With r2SCAN+rVV10, we obtain for orthorhombic BaNiGe (space group Cmce, #64) a volume per atom of 25 A^3/atom. In the lab, BaNiGe (Pnma) shows a volume of 25.03 Å³/atom (293 K, diffraction).

With r2SCAN+D3(BJ), we obtain for Au2ClF3 (space group C2) a volume per atom of 17 A^3/atom.

Calculations on orthorhombic ordered Mg0.5Zn0.5Te (space group Pna21, #33) with DFT-PBEsol yield a volume per atom of 31 A^3/atom.

Calculations on tetragonal SrMoNiP2 (space group I-4m2, #119) with DFT-PBEsol yield a volume per atom of 18 A^3/atom.

With DFT-r2SCAN, we obtain for cubic BaSiF6 (space group Fm-3m, #225) a volume per atom of 20 A^3/atom. When BaSiF6 (R-3m) is measured, the volume is 13.08 Å³/atom (diffraction).

With DFT-PBEsol, we obtain for monoclinic PbSnSTe (space group Cm, #8) a volume per atom of 28 A^3/atom.

With SevenNet-0 (machine-learned potential), we obtain for tetragonal Au5Cu4 (space group I4/mmm, #139) a volume per atom of 15 A^3/atom.

With PET-OMat-S (machine-learned potential), we obtain for tetragonal Y2NiAl4Si2 (space group I4/mmm, #139) a volume per atom of 18 A^3/atom.

Calculations on rhombohedral NaLi2Rh3S6 (space group R-3, #148) with HSE12s yield a volume per atom of 16 A^3/atom.

Calculations on orthorhombic AgCu2GaS4 (space group Fmm2, #42) with DFT-PBEsol yield a volume per atom of 19 A^3/atom.

Calculations on rhombohedral CoCuAl3 (space group R3m, #160) with SevenNet-l3i5 (machine-learned potential) yield a volume per atom of 14 A^3/atom.

With DFT-PBEsol, we obtain for orthorhombic Fe3Ga (space group Cmcm, #63) a volume per atom of 12 A^3/atom. Measurements on Fe3Ga (Pm-3m) find a volume of 12.67 Å³/atom (diffraction).